Calculated properties

HSE06@PBE predicts that As2BiO10Sb (space group P-1) ((100) in-plane biaxial strain of -1%) has a theoretical E_gap of 2.54 eV.
r²SCAN gives CoCu2Ni (space group Pmm2) (remark: doubtful: it includes the strain energy of another functional's geometry) a ΔEf of 0.10 eV/atom.
PBE+SOC gives As2Cd2ScTa (space group F222) (fixed ScTaGa2As2 cell) a N(E) within ~0.2 eV of EF of 0.709 states/eV per atom.
MACE-MPA-0 (machine-learned potential) gives AsGa3P2 (space group I-4m2) a volume per atom of 21.8 Å³/atom.
GGA-PBEsol gives C2GeSn2 (space group R3m) a volume per atom of 17.0 Å³/atom.
GGA-PBEsol predicts that Ge3NaP3 (space group Pmc21) ((001) in-plane biaxial strain of -3%) has a theoretical E_gap of 1.02 eV. Experimentally, unstrained Ge3NaP3 (Pmc21) has a band gap of 2.06 eV (powder, diffuse reflectance).
GGA-PBE predicts that GeSSc2Te3 (space group Imm2) has a volume per atom of 27.8 Å³/atom.
DFT-LDA gives BaO6SrTiZr (space group Pmm2) (remark: doubtful) a reciprocal of the direction-averaged inverse hole effective mass of 1.230 m₀.
EAM (force field) gives Ni3Pd3Al2 (space group R3m) (at 20 GPa) a volume per atom of 12.2 Å³/atom.
GGA-PBE predicts that Na2SnWO6 (space group R-3) (-1.5% biaxial strain in the (0001) plane) has a theoretical E_gap of 2.91 eV.
GGA-PBEsol gives GePd2Pt2Si (space group Pmmm) an a-axis length of 3.911 Å, a b-axis lattice constant of 3.961 Å, a c lattice constant of 6.101 Å, a ρ of 12.36 g/cm^3 and an average distance from each atom to its closest neighbor of 2.462 Å.
MACE-MPA-0+D3(BJ) (machine-learned potential) predicts that AlInPSb (space group R3m) has a volume per atom of 27.0 Å³/atom.
GGA-PBE gives Cd2B2O5 (space group P-1) (+1% biaxial strain in the (010) plane) an a-axis length of 3.560 Å, a b-axis lattice constant of 6.403 Å, a c lattice constant of 10.18 Å, a ρ of 4.873 g/cm^3, an average distance from each atom to its closest neighbor of 1.569 Å and a shortest center-to-vertex distance in the Cd coordination polyhedron of 2.240 Å. In experiments on Cd2B2O5 (P-1), a = 3.449, b = 6.36, c = 9.95 Å (X-ray structure determination, on the paper's own axes).
PBE+D4 predicts that BiInOTe (space group P4/nmm) has a theoretical E_gap of 0.00 eV.
HSE06@PBE gives GeHfO8Si2 (space group Imm2) (P = 5 GPa) a theoretical minimum direct band gap of 4.763 eV.
r2SCAN+rVV10 predicts that C3Ge4Hf3Si4 (space group R3m) has a N(E) within ~0.4 eV of EF of 0.377 states/eV per atom.
DFT-LDA predicts that Ga3AlN4 (space group C2/m) (on the lattice of Sc3AlN4) (remark: doubtful: the gap is so narrow that the bands may be inverted) has a reciprocal of the direction-averaged inverse hole effective mass of 0.799 m₀.
PET-OMAD-S (machine-learned potential) gives O8Si3Zr (space group Cmmm) a volume per atom of 9.0 Å³/atom.
r²SCAN predicts that TiMo4Cr3N8 (space group P3m1) (-1.5% biaxial strain in the (0001) plane) has a volume per atom of 9.1 Å³/atom.
HSE06@PBE gives CdMg3Se2Te2 (space group Pm) a theoretical minimum direct band gap of 1.991 eV.
PBE+D3(BJ) gives Mo4S3 (space group R-3m) a ΔEf of -0.20 eV/atom.
PBE+D3(BJ) gives AsO7SbSi (space group P63) ((11-20) in-plane biaxial strain of +2.4%) a theoretical minimum direct band gap of 1.935 eV.
r2SCAN+rVV10 predicts that CGe4Si4Sn (space group Imm2) has a theoretical E_gap of 0.00 eV.
GGA-PBE predicts that half-Heusler BiCoZr has a ΔEf of -0.46 eV/atom.
GGA-PBE gives a 2D slab of Sb2Se2Te (uniaxial strain of +1.5% in the sheet plane, transverse to the shortest primitive vector) a strain energy Es of 1.134 meV atom⁻¹ and a 2D uniaxial stress σ (positive in tension) of 0.842 N/m.
PET-MAD-S 1.6 (machine-learned potential) predicts that Cd6S5Se (space group P3m1) has a volume per atom of 25.9 Å³/atom.
HSE gives MnS3Sn (space group R3) a net magnetization of 0.60 μB/atom.
r²SCAN gives Sr2FeNbO6 (space group P4/mmm) (remark: doubtful: it includes the strain energy of another functional's geometry) a ΔEf of -2.87 eV/atom.
PBE+D3(BJ) predicts that Al4SSe3 (space group Pm) has a theoretical E_gap of 1.20 eV.
DFT-LDA gives Ga6KNa3 (space group I4mm) (P = 3 GPa) a N(E) within ~0.2 eV of EF of 0.069 states/eV per atom.
DFT-LDA gives BCCuRu (space group Amm2) a ΔEf of 0.42 eV/atom.
GGA-PBEsol gives AlInN2 (space group P3m1) (uniaxially strained by +1.5% along [0001]) an electron effective mass of 0.12 m₀.